In the lab, Sr3Cr2O8 (R-3m) shows a volume of 13.89 Å³/atom (diffraction). With PBEsol, we obtain for Sr3Cr2O8 (R-3m) a volume per atom of 14 Å3/atom.
With r2SCAN, we obtain for BaTi2O5 (C2/m) ([100], [010] shear strain component = +2.25%) a mean nearest-neighbour distance of 1.956 Å, a shortest O–X distance (X in the first shell) of 1.730 Å and a distance from O to its farthest first-shell neighbor of 2.165 Å.
With HSE06, we obtain for Na2HF (P4/mmm) a computed minimum direct energy gap of 6.260 eV and a median optical transition energy of 9.076 eV.
Calculations on PuRhIn (P-62m) with mBEEF (remark: not the ground state) yield a DOS within ~0.2 eV of E_F of 2.531 states/eV per atom, a spin polarization near E_F of 78.15 % and a largest local spin magnetic moment μ_spin of 5.382 Bohr magnetons.
Calculations on Y4PtAl3 (Pmm2) (-4.5% (010) biaxial strain, out-of-plane dimension fixed) with TPSS yield a DOS within ~0.2 eV of E_F of 0.860 states/eV per atom.
Calculations on HfMo3W2N6 (P3m1) (constrained to the HfMo3Cr2N6 lattice) with SG4 yield a DOS within ~0.4 eV of E_F of 0.356 states/eV per atom.
With r2SCAN, we obtain for LuRuZn4 (F-43m) a volume per atom of 15 Å3/atom.
Calculations on Pb2CdSeTe2 (I4/mmm) with PET-OMat-S (machine-learned potential) yield a lowest zone-center optical phonon frequency (negative if imaginary) of -76.00 cm^-1.
Calculations on TlNiAlF6 (P312) (biaxial ε_∥ = +3.6%, (0001) plane) with PBEsol+U yield a m_e* of 4.19 m_0.
With SevenNet-l3i5 (machine-learned potential), we obtain for MnNi3Co (I4mm) a lowest zone-center optical phonon frequency (negative if imaginary) of 158.3 cm^-1.
Calculations on IrNiAg3Pt2 (Cm) with HSE06 (remark: doubtful) yield a ΔH_f of 0.1 eV/atom.
With HSE06, we obtain for GeSnSeTe (P63mc) a computed minimum direct energy gap of 1.159 eV and a directional harmonic mean hole mass ⟨1/m_h*⟩⁻¹ of 0.448 m_0.